DFT results

According to hybrid DFT (HSE06), Ag3 C6 Fe1 N6 [P-31m] has a net moment of 0.06 μB per atom. According to DFT (r2SCAN), Hf2 Ir1 Mn3 Ti2 [Pmmm] (+0.8% isotropic strain within the (100) plane) (remark: doubtful) has a net moment of 0.18 μB per atom. At the DFT (r2SCAN) level, Al1 Co3 Ir1 Ti3 [C2221] shows a net moment of 0.37 μB per atom. When Ni (fcc, Fm-3m) is measured, the saturation moment per atom is 0.6 μB. At the HSE12s level, Ni [R-3m] shows a net moment of 1.01 μB per atom. According to DFT-PBEsol, Co2 Ga2 Ir1 Ni3 [P-4m2] (+1.5% isotropic strain within the (001) plane) has a net moment of 0.53 μB per atom. According to DFT-PBEsol, Mn1 O6 Sr2 W1 [P21/c] (remark: not the ground state) has a net moment of 0.50 μB per atom. Experiment gives Co1 Pd3 (alloy, Fm-3m) at ambient pressure a saturation moment per atom of 0.85 μB (magnetic induction). At the DFT-PBEsol level, Co1 Pd3 [R-3m] (under 10 GPa) shows a net moment of 0.72 μB per atom. According to LDA+U, Ba2 Ir1 Ni1 O6 [Fm-3m] has a net moment of 0.41 μB per atom. According to DFT (r2SCAN), Fe5 Ni2 Pd1 Pt2 [P4/mmm] has a net moment of 1.74 μB per atom. At the DFT-PBEsol level, Ba1 Co1 O6 Ta1 [P312] shows a net moment of 0.22 μB per atom. According to DFT (r2SCAN), Co8 Ni1 Pd1 [P3m1] has a net moment of 1.53 μB per atom. At the DFT (LDA) level, Cr1 Ga1 Ru1 [P3m1] (remark: doubtful) shows a net moment of 0.19 μB per atom. At the PBEsol+SOC level, Cs3RbRhO4 [Cm] shows a net moment of 0.33 μB per atom. At the MS-PBEl level, Cu2GaMnSe4 [I-42m] shows a net moment of 0.50 μB per atom. According to DFT-PBEsol, Al1 Co1 Fe1 [I4mm] has a net moment of 1.05 μB per atom. According to DFT (r2SCAN), Co6 Ta1 Ti1 [Pmm2] (remark: doubtful) has a net moment of 0.88 μB per atom. At the PBEsol+SOC level, Co1 Cr1 H6 [R-3] shows a net moment of 0.38 μB per atom. According to DFT-PBEsol, Co3 Fe1 Pd1 [P-1] (+1.5% axial strain in the [010] direction) has a net moment of 1.59 μB per atom. According to optPBE-vdW, Al1 Co1 Ir1 Ti1 [F-43m] has a net moment of 0.25 μB per atom. According to r2SCAN+rVV10, ordered Hf0.5Zr0.5Fe2 [F-43m] (+1% axial strain in the [001] direction) has a net moment of 1.20 μB per atom. At the DFT-PBEsol level, TaMnIr2 [Pmmm] (at 8 GPa) (remark: not the ground state) shows a net moment of 0.00 μB per atom. According to PBEsol+SOC, Ga1 Hg1 Mn2 [P4/mmm] has a net moment of 1.40 μB per atom. At the PBEsol+SOC level, Co2 Cr1 Cu1 N1 [P4/mmm] shows a net moment of 0.75 μB per atom. At the DFT (LDA) level, F6 K1 Ru1 [R-3] shows a net moment of 0.38 μB per atom. At the DFT-PBEsol level, MnTaMoIr [P42/mmc] shows a net moment of 0.77 μB per atom. Measurements on Fe1 Rh1 (CsCl-type, Pm-3m) find a saturation moment per atom of 1.85 μB (polycrystal, 52.0 at.% Rh; high-temperature ferromagnetic phase, extrapolated to 0 K, magnetization). According to optPBE-vdW, Fe1 Rh1 [I41/amd] has a net moment of 1.40 μB per atom. At the DFT-PBEsol level, F6 Ni1 Sr2 [P-3m1] shows a net moment of 0.22 μB per atom. According to DFT (r2SCAN), RuFe3Al4 [P4/mmm] (remark: doubtful: it relaxed to a cell whose proportions differ from the given one's by over 8%) has a net moment of 0.74 μB per atom. According to TASK, Ba2CoPO6 [Fm-3m] (spins alternating (001) planes) has a net moment of 0.00 μB per atom. According to DFT (r2SCAN), rock-salt CrC (-1% isotropic strain within the (001) plane) (remark: doubtful) has a net moment of 0.94 μB per atom. At the hybrid DFT (HSE06) level, In2 Pu1 [P6/mmm] (remark: not the ground state; doubtful: it relaxed to a cell whose proportions differ from the given one's by over 8%) shows a net moment of 1.95 μB per atom. According to rSCAN, CoNi2Si2 [I4/mmm] (on the lattice of WNi2Si2) has a net moment of 0.42 μB per atom.